{"formula": "InAl2NAs2", "sg": "I-4m2, tetragonal", "xc": "HSE", "calculated electronic band gap [eV]": 0.4}
{"formula": "HfNb3B8", "sg": "P6/mmm", "xc": "RPBE", "remark": "doubtful: it includes the strain energy of another functional's geometry", "ΔE_mix vs. P6/mmm HfB2 and P6/mmm NbB2 [meV atom⁻¹]": 4.334}
{"formula": "zinc blende cadmium(II) sulfide", "sg": "F-43m, cubic", "xc": "GGA-PBEsol", "bulk elastic modulus [GPa]": 62, "expt.": "CdS (P63mc): bulk modulus = 59 GPa"}
{"formula": "Mg3Sb2", "sg": "P-3m1", "case": "-3% biaxial strain in the (0001) plane", "xc": "GGA-PBEsol", "elastic strain energy [meV atom⁻¹]": 16.06, "average in-plane stress (tensile positive) [GPa]": -3.479}
{"formula": "HfAl2", "sg": "I4/mmm, tetragonal", "xc": "GGA-PBEsol", "calculated electronic band gap [eV]": 0.0}
{"formula": "SrGaSiH", "sg": "P3m1, trigonal", "case": "+2% biaxial strain in the (0001) plane", "xc": "PET-MAD-S 1.6 (machine-learned potential)", "elastic strain energy [meV atom⁻¹]": 6.394, "average in-plane stress (tensile positive) [GPa]": 2.641}
{"formula": "ScInN2", "sg": "P3m1, trigonal", "xc": "GGA-PBEsol", "bulk elastic modulus [GPa]": 139}
{"formula": "Al3BN4", "sg": "Cm, monoclinic", "xc": "LDA", "volume [Å³/atom]": 9}
{"formula": "ZrRuNiSi2", "sg": "I-4m2, tetragonal", "xc": "GGA-PBEsol", "heat of formation [eV/atom]": -0.8}
{"formula": "SnSi3", "sg": "P3m1", "case": "-1% biaxial strain in the (0001) plane", "xc": "GFN1-xTB (tight binding)", "elastic strain energy [meV atom⁻¹]": 2.176, "average in-plane stress (tensile positive) [GPa]": -1.492}
{"formula": "InAl3Sb2As2", "sg": "P-4m2, tetragonal", "xc": "r²SCAN", "calculated electronic band gap [eV]": 1.3}
{"formula": "Ba3PbSe4", "sg": "Pm-3m, cubic", "xc": "HSE06@PBE", "calculated electronic band gap [eV]": 2.0}
{"formula": "LuRh3B", "sg": "Pm-3m", "xc": "PET-OMAD-S (machine-learned potential)", "arithmetic mean of the Voigt and Reuss shear moduli [GPa]": 73.19, "Young's modulus (Voigt–Reuss–Hill average) [GPa]": 194.3, "stiffness matrix element C11 [GPa]": 328.5, "stiffness matrix element C12 [GPa]": 116.8, "stiffness matrix element C44 [GPa]": 56.96, "νH": 0.327}
{"formula": "O3-NaScO2", "xc": "PW91", "volume [Å³/atom]": 12, "expt.": "volume = 11.77 Å³/atom (diffraction)"}
{"formula": "delafossite copper(I) gallium oxide", "xc": "GGA-PBEsol", "stiffness matrix element C33 [GPa]": 497.2, "stiffness matrix element C44 [GPa]": 30.25, "νH": 0.335, "longitudinal wave velocity of the polycrystalline aggregate [km/s]": 6.306, "transverse wave speed cT in a polycrystalline solid [km/s]": 3.138, "ΘD (elastic) [K]": 472.2}
{"formula": "InAlPAs", "sg": "P3m1, trigonal", "case": "+1.5% biaxial strain in the (0001) plane, other dimensions held", "xc": "GGA-PBEsol", "avg. NN distance rNN [Å]": 2.455, "min. Al–1NN distance [Å]": 2.380, "first-shell Al bond distance (max.) [Å]": 2.511}